Simulation summary

Q: What does PET-OMat-S (machine-learned potential) give for In3PAsSb (P3m1)?
A: The bulk modulus B is 44 GPa.

Task: estimate the MACE-MPA-0 (machine-learned potential) result for Pd3NiGe4 (Pm).
Answer: bulk modulus B 115 GPa

Q: What does DFT-PBEsol give for B20 cobalt monogermanide?
A: The bulk modulus B is 188 GPa.

Task: estimate the Stillinger-Weber (force field) result for ordered Cd0.8Hg0.2S (Imm2).
Answer: bulk modulus B 62 GPa

Q: What does DFT-PBEsol give for HgCs2F4 (I4/mmm)?
A: The bulk modulus B is 34 GPa.

Task: estimate the MACE-MPA-0 (machine-learned potential) result for TiPbO2Se (P4/mmm).
Answer: bulk modulus B 99 GPa

As measured, AlAs (F-43m) has a bulk modulus of 74 GPa (X-ray diffraction in a diamond anvil cell).
Q: What does LAK give for wurtzite aluminum arsenide (P63mc)?
A: The bulk modulus B is 73 GPa.

Q: What does PET-OMat-S (machine-learned potential) give for TlAgSe2 (I41/amd)?
A: The bulk modulus B is 49 GPa.

Q: What does DFT-PBEsol give for HgPb2S2Te (P3m1)?
A: The bulk modulus B is 28 GPa.

Q: What does DFT-PBE give for AlInO3 (R3c)?
A: The bulk modulus B is 165 GPa.

Q: What does SevenNet-0 (machine-learned potential) give for AlCuSSe (Cc)?
A: The bulk modulus B is 68 GPa.

When InAs (zincblende, F-43m) is measured, the bulk modulus is 57.9 GPa.
Q: What does DFT (LDA) give for wurtzite indium arsenide (P63mc)?
A: The bulk modulus B is 60 GPa.

Q: What does DFT-PBEsol give for MgIn3 (Pm-3m)?
A: The bulk modulus B is 46 GPa.

Q: What does DFT-PBE give for L12 Ni3Pt (Pm-3m)?
A: The bulk modulus B is 204 GPa.

Q: What does GFN1-xTB (tight binding) give for Ti3ScN4 (Pm-3m)?
A: The bulk modulus B is 175 GPa.

Q: What does optB88-vdW give for ReSSe (P-6m2)?
A: The bulk modulus B is 39 GPa.

Q: What does DFT-PBE give for ordered Sn0.6Ge0.4 (P4/mbm)?
A: The bulk modulus B is 46 GPa.

Task: estimate the SevenNet-0+D3(BJ) (machine-learned potential) result for BiSbSTe2 (R3m).
Answer: bulk modulus B 47 GPa

Q: What does DFT-PBEsol give for CuPt-ordered GaAlAs2 (R3m)?
A: The bulk modulus B is 71 GPa.

Q: What does MACE-MPA-0 (machine-learned potential) give for BaAl2 (Fd-3m)?
A: The bulk modulus B is 34 GPa.

Task: estimate the PET-OMAD-S (machine-learned potential) result for ordered Hg0.5Zn0.5Se0.25Te0.75 (R3m).
Answer: bulk modulus B 46 GPa

Q: What does MACE-MPA-0 (machine-learned potential) give for BiSnNi3 (P-6m2)?
A: The bulk modulus B is 106 GPa.

Task: estimate the DFT (LDA) result for TiCs4Se4 (P-43m).
Answer: bulk modulus B 18 GPa

Task: estimate the rigid-ion Morse (force field) result for TiAl2CaO6 (P4/mmm).
Answer: bulk modulus B 196 GPa

Task: estimate the EAM (force field) result for AlCu2Co (R-3m).
Answer: bulk modulus B 85 GPa

Task: estimate the DFT-PBE result for TaMoN (R3m).
Answer: bulk modulus B 282 GPa

Experimentally, Fe (Im-3m) has a bulk modulus of 160 GPa (bcc).
Q: What does DFT-PBEsol give for bcc iron (Im-3m)?
A: The bulk modulus B is 223 GPa.

Task: estimate the DFT-PBEsol result for Sb2Si2O7 (Fd-3m).
Answer: bulk modulus B 222 GPa

Task: estimate the PET-OMat-S (machine-learned potential) result for TaAlC2 (P63mc).
Answer: bulk modulus B 161 GPa

Task: estimate the WC result for ordered InP0.5As0.5 (P3m1).
Answer: bulk modulus B 62 GPa

Q: What does EAM (force field) give for Al12MoTaTi2 (P4/mmm) (remark: doubtful: it relaxed to a cell whose proportions differ from the given one's by over 8%)?
A: The bulk modulus B is 65 GPa.

Task: estimate the PET-OMAD-S (machine-learned potential) result for GaScO3 (R3c) (keeping the InGaO3 lattice).
Answer: bulk modulus B 144 GPa